Calculated properties

PBE+D3(BJ) run on W₄Se₇Te (Cm), +1.6% strain along the [010] axis, no transverse cell relaxation finished: computed smallest direct gap = 1.153 eV
HSE06@PBE run on Cs₄Au₆S₅ (P31m), uniaxial strain ∥ [11-20]: -1% finished: computed smallest direct gap = 3.156 eV
PBEsol run on NbV₂In (Ama2), +1.5% (001) biaxial strain finished: density of states within about 0.2 eV of the Fermi level = 1.445 states/eV per atom
LDA run on LaYTi2O6 (P4/mmm), at 3 GPa finished: density of states within about 0.2 eV of the Fermi level = 0.357 states/eV per atom
LDA run on orthorhombic perovskite BTO, uniaxial strain ∥ [001]: -0.75% finished: volume = 12.3 Å³/atom; vs expt.: unstrained BaTiO3 (Amm2): volume = 12.85 Å³/atom (diffraction)
PBE run on CaFe₂HfO₆ (R32) finished: density of states within about 0.2 eV of the Fermi level = 0.454 states/eV per atom, spin polarisation near the Fermi level = -75.08 %, largest spin moment on one atom = 2.724 μB
vdW-DF2 run on CdHgBe₃Se₅ (Imm2), uniaxial strain ∥ [100]: +1.2% finished: hole mass (harmonic mean over directions) = 0.320 m_e
r2SCAN run on WC-type molybdenum phosphide finished: lowest optical phonon at the zone centre (negative if imaginary) = 396.3 cm⁻¹